DFT (PBEsol) predicts that GeSi3O8 (C2) (+1.6% biaxial strain in the (001) plane) has a volume of 15.3 Å³/atom.

r2SCAN meta-GGA gives PdAuPb4 (I422) (-2.4% biaxial strain in the (001) plane) a volume of 24.6 Å³/atom.

PET-MAD-S 1.6 (machine-learned potential) gives ordered Zr0.25Ti0.75Si (#47) a volume of 15.4 Å³/atom.

DFT (PBEsol) gives MnFeAs (#129) (+0.5% biaxial strain in the (001) plane) a volume of 12.9 Å³/atom. Experiment gives unstrained MnFeAs (P4/nmm) a volume of 14.00 Å³/atom (diffraction).

DFT (PBE) gives CaLu2ZrCu4 (#166) (-1.5% uniaxial strain along [0001]) a volume of 19.5 Å³/atom.

PET-OMat-S (machine-learned potential) predicts that Cs2RbAsBr6 (#225) (+0.5% biaxial strain in the (001) plane) has a volume of 42.4 Å³/atom.

SevenNet-l3i5 (machine-learned potential) gives TaO2Br (#123) a volume of 20.3 Å³/atom.

DFT (PBEsol) predicts that Ta2O5 (#59) has a volume of 13.8 Å³/atom. As measured, Ta2O5 (Pmmm) has a volume of 12.73 Å³/atom (diffraction).

MACE-MPA-0 (machine-learned potential) gives MgAs2O6 (#113) a volume of 10.3 Å³/atom.

MACE-MPA-0 (machine-learned potential) gives Pt3Cd3Al2 (Pmm2) a volume of 18.1 Å³/atom.

PET-OMat-S (machine-learned potential) gives ordered Zr0.5Hf0.5N (#187) a volume of 11.9 Å³/atom.

rev-vdW-DF2 gives NiSb2 (Pnnm) a volume of 22.1 Å³/atom. In the lab, it shows a volume of 20.95 Å³/atom (diffraction).

rev-vdW-DF2 gives NbWTe4 (#187) (-2% biaxial strain in the (0001) plane) a volume of 25.3 Å³/atom.

PBE+D3(BJ) predicts that VSSe (P-3m1) has a volume of 17.9 Å³/atom.

r2SCAN meta-GGA gives NbO2F (#123) a volume of 15.2 Å³/atom.

MACE-MPA-0 (machine-learned potential) gives Ba4Zr3SnO12 (#123) (-1% biaxial strain in the (001) plane) a volume of 15.0 Å³/atom.

RPBE+D3 gives SnMgO2 (#99) (at 2 GPa) a volume of 16.0 Å³/atom.

PBE+D3(BJ) gives RbLaAsCl (#160) (+1% biaxial strain in the (0001) plane) a volume of 33.8 Å³/atom.

PW91 predicts that Ir2Cu (#225) (at 20 GPa) has a volume of 14.4 Å³/atom.

PET-OMat-S (machine-learned potential) predicts that Na4H3F (#221) (+0.5% uniaxial strain along [110]) has a volume of 13.8 Å³/atom.

MACE-MPA-0 (machine-learned potential) gives Zn2GaSi (Fm-3m) (at 4 GPa) a volume of 15.9 Å³/atom.

MACE-MPA-0 (machine-learned potential) predicts that Ba2Mn3As2O2 (I-4m2) (-1% uniaxial strain along [110]) has a volume of 20.9 Å³/atom.

rev-vdW-DF2 gives AlIn2N3 (C2/m) a volume of 17.0 Å³/atom.

MACE-MPA-0 (machine-learned potential) predicts that AlIn3PAs3 (#6) has a volume of 27.1 Å³/atom.

optB86b-vdW gives SnSi5 (#44) (at 0.5 GPa) a volume of 22.3 Å³/atom.

DFT (PBEsol) gives VGeSi (#43) a volume of 13.3 Å³/atom.

DFT (PBE) predicts that ordered Hf0.25Zr0.75N (#123) (+1.2% biaxial strain in the (001) plane) has a volume of 12.2 Å³/atom.

rigid-ion Morse (force field) predicts that B1 ZnO (-2% biaxial strain in the (111) plane) has a volume of 8.8 Å³/atom. As measured, unstrained ZnO (P63mc) has a volume of 11.90 Å³/atom (293 K, diffraction).

MACE-MPA-0 (machine-learned potential) gives ordered Sn0.2Si0.8C (#119) (+1.5% biaxial strain in the (001) plane) a volume of 11.7 Å³/atom.

DFT (PBE) predicts that ordered CdS0.5Se0.5 (#160) (R3m order with 50% unlike pairs) has a volume of 27.9 Å³/atom.

DFT (PBE) gives Ta2MoN3 (#174) a volume of 11.4 Å³/atom.

PW91 gives Ni (Im-3m) a volume of 11.0 Å³/atom. In the lab, Ni (Fm-3m) shows a volume of 10.94 Å³/atom (293 K, diffraction).